Computed values

crystal & space group & experimental value & method & volume [Å³ per atom] \\
\hline
ZrBeAs & P4/nmm & - & DFT-r2SCAN & 16 \\
ZnIn$_{2}$Se$_{4}$ & Amm2, #38 & ZnIn2Se4 (I-4): volume 26.60 Å³/atom (diffraction) & optB86b-vdW & 27 \\
HgTaS$_{2}$ & Pbcm, #57 & - & r2SCAN+rVV10 & 22 \\
TiTaN$_{3}$ & R3c, #161 & - & DFT-r2SCAN & 11 \\
BiSb(AsO$_{4}$)$_{2}$ & Pm, #6 & - & DFT-r2SCAN & 15 \\
Cs$_{2}$TiGe$_{3}$O$_{9}$ & P6$_{3}$/m, #176 & volume 15.46 Å³/atom (diffraction) & r2SCAN+rVV10 & 15 \\
La$_{2}$Ir$_{2}$Br & P-6m2, #187 & - & r2SCAN+rVV10 & 27 \\
KBr$_{2}$Cl & P4/mmm, #123 & - & r2SCAN+rVV10 & 38 \\
scheelite-type YPO$_{4}$ & - & YPO4 (I41/amd): volume 11.90 Å³/atom (diffraction) & DFT-r2SCAN & 11 \\
Rb$_{3}$UTaO$_{7}$ & Cmcm, #63 & - & DFT-r2SCAN & 17 \\
α-NaTiO(PO$_{4}$) & - & - & r2SCAN+rVV10 & 11 \\
AcHO & P42/mmc & - & r2SCAN+D4 & 17 \\
PdSbSe & P2$_{1}$3, #198 & volume 21.08 Å³/atom (diffraction) & DFT-r2SCAN & 22 \\
umangite (Cu$_{3}$Se$_{2}$) & - & volume 17.56 Å³/atom (diffraction) & DFT-r2SCAN & 17 \\
sulvanite Cu3VS4 & P-43m & volume 19.59 Å³/atom (diffraction) & DFT-r2SCAN & 19 \\
Ga6Ge2SiS3 & Pna21 & - & DFT-r2SCAN & 22 \\